Calculated properties

| formula | space group | system | theory | remark | result | experiment |
|---|---|---|---|---|---|---|
| 2H-NbLiS2 (11-20) surface | - | film 8.3 angstroms in thickness | PBE | doubtful: it includes the strain energy of another functional's geometry | surface energy 1.52 J m-2 | - |
| NbFeSe4 | #187 | neutral Se vacancy defect (next to 3 Nb), simulation box of 24 atoms | PBE+D3(BJ) | - | electronic DOS in a window of about ±0.4 eV centered on the Fermi energy 0.576 states/eV per atom; spin polarisation near the Fermi level -8.13 %; net spin magnetisation per cell 6.28 μ_B; largest local magnetic moment (spin contribution) 1.656 μ_B | - |
| B2 RuAl | #221 | - | PBE | - | lattice parameter a 3.004 Å | a = 2.992 Å (quoted from Fleischer et al.) |
| CoNiSi4 | I41/amd | (110) surface, 3.8 Å film | LDA | - | work function φ 4.82 eV | - |
| ZrHf2S4Te2 | #12 | nanosheet, thickness 1 layer | r2SCAN+D3(BJ) | - | calculated Eg 0.83 eV | - |
| ilmenite-type TaLiO3 | - | - | PBEsol | - | bulk modulus 88 GPa | TaLiO3 (trigonal, R3c): bulk modulus = 126.36 GPa (298 K, adiabatic, Hill average of single-crystal elastic constants) |
| ZrHfSe4 | #119 | neutral Hf vacancy defect, simulation box of 30 atoms | LDA | - | largest local magnetic moment (spin contribution) 0.000 μ_B | - |
| Sr2RuFeO6 | Fm-3m | Co substituting for Fe, 1 in 4 | PBE | not the ground state; doubtful | electronic DOS in a window of about ±0.4 eV centered on the Fermi energy 0.602 states/eV per atom; spin polarisation near the Fermi level 22.20 %; net spin magnetisation per cell 13.71 μ_B; largest local magnetic moment (spin contribution) 3.643 μ_B | - |